Q: What does AM05 give for NbB$_{4}$ (space group Immm, No. 71)?
A: The energy of formation is -0.13 eV per atom.

Task: estimate the PBEsol result for CaHfN2 (space group R-3m).
Answer: energy of formation -1.77 eV per atom

Task: estimate the HSE06 result for Al$_{3}$CuNiZnY$_{3}$ (space group P$\bar{6}$, No. 174) (remark: doubtful: it includes the strain energy of another functional's geometry).
Answer: energy of formation -0.56 eV per atom

Task: estimate the r2SCAN+D3(BJ) result for CH$_{2}$N$_{4}$ (space group P1, No. 1).
Answer: energy of formation 0.15 eV per atom
In experiments on it, the formation enthalpy is 236 kJ/mol (quoted from the NIST WebBook).

Q: What does SOGGA give for LaSr$_{2}$BaO$_{4}$ (space group Cm, No. 8)?
A: The energy of formation is -2.74 eV per atom.

Q: What does r2SCAN+D3(BJ) give for Ca3ZnAl3In2 (space group P-62m) (remark: doubtful: it includes the strain energy of another functional's geometry)?
A: The energy of formation is -0.37 eV per atom.

Task: estimate the PET-OMat-S (machine-learned potential) result for MnPd5 (space group P-62m) (remark: not the ground state).
Answer: energy of formation -0.16 eV per atom

Task: estimate the SOGGA result for PdPtNi$_{2}$ (space group P4/mmm, No. 123).
Answer: energy of formation -0.03 eV per atom

Task: estimate the PBEsol result for AlCoSi (space group P2$_{1}$/m, No. 11).
Answer: energy of formation -0.50 eV per atom

Task: estimate the PBEsol result for PbCd4S3Se2 (space group C2/m).
Answer: energy of formation -0.53 eV per atom

Task: estimate the LAK result for AuSr$_{2}$O$_{2}$F (space group R$\bar{3}$m, No. 166) (remark: doubtful: it includes the strain energy of another functional's geometry).
Answer: energy of formation -2.67 eV per atom

Q: What does r²SCAN give for SnAuHf$_{6}$ (space group Pm$\bar{3}$, No. 200)?
A: The energy of formation is -0.28 eV per atom.

Task: estimate the PBEsol result for MgZn2CdS2Se2 (space group Pm).
Answer: energy of formation -0.83 eV per atom

Q: What does SCAN give for VTi$_{3}$C$_{2}$N$_{2}$ (space group R$\bar{3}$m, No. 166) (remark: doubtful: it includes the strain energy of another functional's geometry)?
A: The energy of formation is -1.31 eV per atom.

Q: What does MACE-MPA-0 (machine-learned potential) give for Pt$_{5}$Ge (space group C2/m, No. 12)?
A: The energy of formation is -0.17 eV per atom.

Q: What does AM05 give for GaMg$_{3}$N (space group Pm$\bar{3}$m, No. 221)?
A: The energy of formation is -0.36 eV per atom.